According to DFT-PBE, Pb2SnTiO6 (P4mm) (-1.5% biaxial strain in the (001) plane) (remark: doubtful) has a mean biaxial stress (tension positive) of 0.126 GPa.
At the DFT-r2SCAN level, Au4N3Cl3 (C2) (remark: doubtful: it includes the strain energy of another functional's geometry) shows a formation energy of 0.67 eV atom⁻¹.
According to DFT-PBE, NiAs-type chromium monotelluride (+1.8% shear strain between [1-100] and [0001]) has a nearest-neighbor distance averaged over all atoms of 2.826 Å, a smallest first-neighbour distance of tellurium of 2.823 Å and a d_max from Te to its first coordination shell of 2.870 Å.
At the PET-MAD-S 1.6 (machine-learned potential) level, In2Li2RbCs3I12 (R3m) (remark: without LO-TO splitting) shows a maximum zone-center phonon frequency (no LO-TO splitting) of 248 cm-1.
When Ta (Im-3m) at ambient pressure is measured, the volume is 18.01 Å³/atom (diffraction). At the CHGNet 0.3.0 (machine-learned potential) level, Ta (tantalum) (Im-3m) (at 10 GPa) shows a volume of 17.5 Å³ per atom.
According to DFT-PBE, Al7NiLa2 (I41md) has a unit-cell edge length a of 6.174 Å and a c-axis lattice parameter of 21.26 Å.
At the LAK level, Pd4Y3 (R-3) (+4.5% uniaxial strain along [0001], other dimensions held) shows a density of states within about 0.4 eV of the Fermi energy of 0.504 states/eV per atom.
At the DFT (LDA) level, TiSiC2 (P63mc) (remark: doubtful) shows a hole effective mass (harmonic mean over directions) of 1.567 m₀.
As measured, CuAlO2 (R-3m) has a volume of 10.04 Å³/atom (diffraction). According to AM05, delafossite cuprous aluminate (R-3m) has a volume of 9.9 Å³ per atom.
At the DFT-PBEsol level, TlCsP2S6 (Imm2) (-1.2% biaxial strain in the (100) plane) shows a d_max from S to its first coordination shell of 2.145 Å and a strain component in the direction normal to (100) of 0.362 %.
At the MACE-MPA-0 (machine-learned potential) level, MgCdZn2O4 (P3m1) (-0.75% biaxial strain in the (0001) plane) shows a strain energy Es of 0.736 meV/atom and a mean biaxial stress (tension positive) of -1.190 GPa.
At the DFT-r2SCAN level, a two-dimensional (2D) nanosheet of GaTe (gallium telluride) (remark: without LO-TO splitting) shows a maximum zone-center phonon frequency (no LO-TO splitting) of 290 cm-1.
According to DFT-PBEsol, MgSnS2 (P4/mmm) (on the lattice of MgSnSe2) has a C33 of 82.51 GPa, a C44 of 26.62 GPa, a ν_VRH of 0.185, a longitudinal wave speed cL in a polycrystal of 4.627 km/s, a polycrystalline transverse sound velocity of 2.875 km/s and a Debye temperature derived from elastic moduli of 326.2 K.
At the DFT-PBE level, Al2PAs (Cm) shows a hole effective mass (harmonic mean over directions) of 0.291 m₀, a polycrystalline shear modulus in the Voigt-Reuss-Hill approximation of 43.31 GPa, an E_VRH of 108.9 GPa, a ν_VRH of 0.257 and a Vickers hardness HV from an empirical formula of 6.540 GPa.
According to DFT-r2SCAN, Sn2Ge3S2Te3 (Cm) (-2.4% uniaxial strain along [010], other dimensions held) has a calculated lowest direct band-gap energy E_dir of 0.649 eV.
At the DFT-PBEsol level, NiCo2TiSi2 (Pmc21) (+3% uniaxial strain along [100]) shows a d_max from Ti to its first coordination shell of 2.690 Å and an average transverse strain of -1.164 %.
As measured, BiRbF4 (Fm-3m) has a density of 6.3 g/cm³. At the DFT-r2SCAN level, BiRbF4 (R-3m) shows a density ρ of 5.609 g/cc, a nearest-neighbor distance averaged over all atoms of 2.400 Å, a unit-cell edge length a of 4.165 Å, a c-axis lattice parameter of 21.90 Å and a mean bond length between the Rb site and its 8 nearest neighbours of 2.887 Å.
In the lab, SrS (Fm-3m) shows a volume of 27.27 Å³/atom (diffraction). According to PBE+D3(BJ), B1 strontium sulfide has a volume of 27.2 Å³ per atom.
According to DFT-r2SCAN, VTi2TaO8 (Cm) (remark: doubtful) has a hole effective mass (harmonic mean over directions) of 4.685 m₀.
At the rev-vdW-DF2 level, 1T-hafnium diselenide (P-3m1) shows a K0 of 35 GPa.
According to DFT-HSE06, MoCrCN (P3m1) (-2% biaxial strain in the (0001) plane) has a net magnetization of 0.28 Bohr magnetons per atom.
According to DFT-PBEsol, InAl3N4 (P63mc) has a volume of 11.6 Å³ per atom.
According to DFT-PBEsol, D022 Pd3V (I4/mmm) (+2.4% biaxial strain in the (001) plane) has a strain component in the direction normal to (001) of -2.697 %.
In experiments on unstrained SnO2 (P42/mnm), the band gap is 3.47 eV (298 K). According to DFT-r2SCAN, anatase-type SnO2 (I41/amd) (+2.4% biaxial strain in the (001) plane) has a calculated energy band gap of 2.16 eV.
According to DFT-PBEsol, WSiGe (P3212) (+1.5% uniaxial strain along [0001]) has a strain energy Es of 2.891 meV/atom and an applied uniaxial stress (σ > 0 for tension) of 4.342 GPa.
At the PW91 level, a sheet of WSeTe shows a CBM depth below vacuum of 3.60 eV.
According to optB88-vdW, WSSe (P-3m1) has a volume of 20.0 Å³ per atom.
At the GFN1-xTB (tight binding) level, Si3Ge2Sn (P3m1) (+1% biaxial strain in the (0001) plane) shows a minimum optical phonon frequency ω_min at the Γ point (imaginary modes negative) of 39.14 cm-1.
According to PBE0, LaBaPI2 (P-6m2) (at 6 GPa) has a calculated energy band gap of 1.26 eV.
At the DFT-PBEsol level, NaRbAu2 (Fm-3m) shows a density of states within about 0.2 eV of the Fermi energy of 0.076 states/eV per atom, a polycrystalline shear modulus in the Voigt-Reuss-Hill approximation of 3.50 GPa, an E_VRH of 10.15 GPa, a C11 of 39.44 GPa, a C12 of 30.98 GPa and a C44 of 3.09 GPa.
According to PET-OMat-S (machine-learned potential), TaScPb2S6 (C2/m) has a volume of 23.2 Å³ per atom.
According to DFT-r2SCAN, ReVTa (Imma) (+2% uniaxial strain along [001]) has a density of states within about 0.2 eV of the Fermi energy of 0.804 states/eV per atom.